Compound; Space group; Case; Functional; Result; expt.
Rb4Ge(P2Se6)2; Pca21; -; r2SCAN+D3; volume 29.9 Å³ per atom; volume = 30.18 Å³/atom (293 K, diffraction)
rhombohedral perovskite cesium tribromogermanate; -; -; DFT-r2SCAN; formation energy -1.24 eV per atom; -
Ba3Gd2P4S16; Pbcn; -; DFT-HSE06; "lattice constant a 19.363 Å; lattice constant b 10.390 Å; lattice constant c 12.882 Å"; a = 19.127, b = 10.28, c = 12.648 Å (293 K, diffraction, on the paper's own axes)
η-Ti4Ni2O; -; -; optB86b-vdW; volume 12.7 Å³ per atom; volume = 12.98 Å³/atom (diffraction)
rutile manganous fluoride; -; -; revPBE; "lattice constant a 5.009 Å; lattice constant c 3.352 Å"; a = 4.873, c = 3.31 Å (rutile)
scandium(III) fluoride (ScF3); Pm-3m; -; vdW-DF-cx; formation energy -4.02 eV per atom; formation enthalpy = -396 kcal/mol (298 K)
rock-salt sodium bromide; Fm-3m; on the r2SCAN+rVV10 structure; G0W0@r2SCAN; calculated least direct gap 7.30 eV; band gap = 7.1 eV
corundum-type divanadium trioxide; R-3c; -; r2SCAN0; calculated least direct gap 3.49 eV; V2O3 (C2/c): band gap = 0.6 eV (at an unstated temperature)
Ba4Ga4SnSe12; P-421c; -; DFT-HSE06; "lattice constant a 13.827 Å; lattice constant c 6.515 Å"; a = 13.607, c = 6.51 Å (153 K, diffraction)
Cr2(SO4)3; R-3; -; DFT-r2SCAN; volume 12.4 Å³ per atom; volume = 12.30 Å³/atom (diffraction)
niobium hemicarbide (Nb2C); Pnma; -; RPBE; formation energy -0.50 eV per atom; Nb2C (phase not stated): formation enthalpy = -45.4 kcal/mol (298 K)
Tl2BiP2S7; C2/c; -; OFR2; "lattice constant a 23.105 Å; lattice constant b 6.674 Å; lattice constant c 18.518 Å; cell angle β 120.59 degrees"; -